DFT results

r2SCAN predicts that MnP-type RuP (at a pressure of 12 GPa) has a lattice constant a of 5.442 Å, a lattice constant b of 3.091 Å, a lattice constant c of 6.082 Å, a density of 8.572 g/cm³, a mean distance to the nearest neighbour of 2.320 Å and a shortest distance from P to its first shell of neighbours of 2.320 Å. Experimentally, RuP (Pnma) at ambient pressure has a density of 8.194 g/cm³ (x-ray). Experimentally, RuP (orthorhombic Pnma) has a = 5.524, c = 6.128 Å (300 K, powder XRD, on the paper's own axes). r2SCAN predicts that SnTe (space group Pm-3m) (at 2 GPa) has a lattice constant a of 3.829 Å, a density of 7.285 g/cm³, a mean distance to the nearest neighbour of 3.316 Å, a shortest distance from Te to its first shell of neighbours of 3.316 Å, a longest distance from Te to its first shell of neighbours of 3.316 Å and a change in volume of -4.094 %. When SnTe (cubic, Fm-3m) at ambient pressure is measured, the density is 6.445 g/cm³ (298 K). HSE06 gives AgCdAlTe3 (space group Cm) (biaxially strained by -0.8% in the (001) plane) a lattice constant a of 14.81 Å, a lattice constant b of 4.417 Å, a lattice constant c of 6.533 Å, a density of 5.431 g/cm³, a mean distance to the nearest neighbour of 2.671 Å and a shortest distance from Cd to its first shell of neighbours of 2.801 Å. r2SCAN gives IrCuO4 (space group Cmmm) a lattice constant a of 6.247 Å, a lattice constant b of 6.339 Å, a lattice constant c of 3.100 Å, a density of 8.649 g/cm³ and a mean distance to the nearest neighbour of 1.902 Å.